compound  space group  system  theory  remark  result  experiment
HgZn₂SeTe₂  Imm2, no. 44  -  PBEsol  -  shear modulus (Hill average) 20.37 GPa; Young's modulus (Hill average) 53.90 GPa; Poisson's ratio (Hill average) 0.323; longitudinal speed of sound in a polycrystal 3.447 km/s; transverse speed of sound in a polycrystal 1.762 km/s  -
InGa₅P₃As₃  P3m1, no. 156  -  optPBE-vdW  -  volume 23.5 Å³/atom  -
Nb₅Ta  C2/m, no. 12  -  SOGGA  -  computed band gap 0.00 eV  -
Zn2SiO4  I-42m  at 6 GPa  PBEsol  -  volume 11.7 Å³/atom  Zn2SiO4 (R-3) at ambient pressure: volume 12.52 Å³/atom (diffraction)
Ta₂NbRu  P4/mmm, no. 123  ε_biax = -2.25% in the (100) plane, all other strains zero  r²SCAN  without LO-TO splitting  highest zone-center phonon 276 cm-1  -
ordered In₀.₆Ga₀.₄P₀.₄As₀.₆  R3m, no. 160  -  MACE-MPA-0 (machine-learned potential)  -  bulk modulus 59 GPa  -
Co2Al2Si  P-3m1  -1% uniaxial strain along [0001]  HISS  -  density of states within about 0.2 eV of the Fermi level 0.392 states/eV per atom; energy relative to the unstrained cell 1.064 meV/atom; uniaxial stress, positive in tension -2.762 GPa  -
cristobalite-type PNO  I2₁2₁2₁, no. 24  biaxially strained by -1% in the (010) plane  PET-MAD-S 1.6 (machine-learned potential)  -  energy relative to the unstrained cell 1.381 meV/atom; mean in-plane stress, positive in tension -1.888 GPa  -
ScRu₂RhB₂  Cmmm, no. 65  -  HSE06  -  computed band gap 0.00 eV  -
W₂InSi₃  P4mm, no. 99  -  r²SCAN  -  resistivity from phonons at 300 K (in the basal plane) 26.75 μΩ cm; resistivity from phonons at 300 K (along c) 514.7 μΩ cm; electron-phonon coupling constant λ 0.274; electrons' mean free path at 300 K 6.228 nm  -
ordered In₀.₂₅Ga₀.₇₅As  Amm2, no. 38  -  r2SCAN-L  -  computed band gap 0.29 eV  In0.25Ga0.75As (alloy, F-43m): band gap 1.18 eV (film, strained on GaAs, optical measurement)
WCu₆Sn  P4/mmm, no. 123  -  r²SCAN  -  density 10.62 g/cm³; mean distance to the nearest neighbour 2.568 Å; lattice constant a 4.158 Å; lattice constant c 6.180 Å; mean distance from the Cu site to its 12 nearest neighbours 2.707 Å  -